DFT results

Pb at the Al position in ordered Ga$_{0.5}$Al$_{0.5}$N in C222, no. 21 (under -0.5% of biaxial strain in the (110) plane ({100} on the underlying cubic axes), 1 in 8) was studied in DFT-r2SCAN, where its net spin moment of the cell equals 0.936 μB and its largest spin moment on one atom equals 0.145 μB.
Within DFT (LDA), a sheet of GeCrTe3 in R-3 (1 layer) is found to have an ionization energy of 5.01 eV.
The (10-10) surface of HfCoGa in P-62m (11.9 Å film) was studied in DFT-PBEsol, where its surface energy equals 2.43 J/m2.
ordered Cd$_{0.5}$Zn$_{0.5}$O in P$\bar{4}$m2, no. 115 was studied in DFT-PBE (remark: doubtful), where its elastic constant C44 equals 39.75 GPa, its Poisson's ratio (Hill average) equals 0.387, its longitudinal speed of sound in a polycrystal equals 4.888 km/s, its transverse speed of sound in a polycrystal equals 2.098 km/s and its elastic Debye temperature equals 289.9 K.
Within rSCAN, the (100) surface of Hf4AgIn in C2/m (11.6 Å film) is found to have a work function of 4.01 eV.
Be$_2$KBO$_3$F$_2$ in R32, no. 155 was studied in HSE06@PBE, where its calculated widest gap near the Fermi level equals 8.024 eV and its calculated gap between filled and empty levels equals 8.024 eV. When it is measured, the optical gap is 9.7 eV (7 K, lowest).
A slab model of the (10$\bar{1}$0) surface of Hg$_2$Na (about 14 Å thick, with In for the outermost Hg) was studied in DFT-PBEsol, where its density of states within about 0.2 eV of the Fermi level equals 0.471 states/eV per atom.
A sheet of HfZrSe2Te2 in P2/m (4 layers) was studied in DFT-PBE, where its density of states within about 0.2 eV of the Fermi level equals 0.196 states/eV per atom.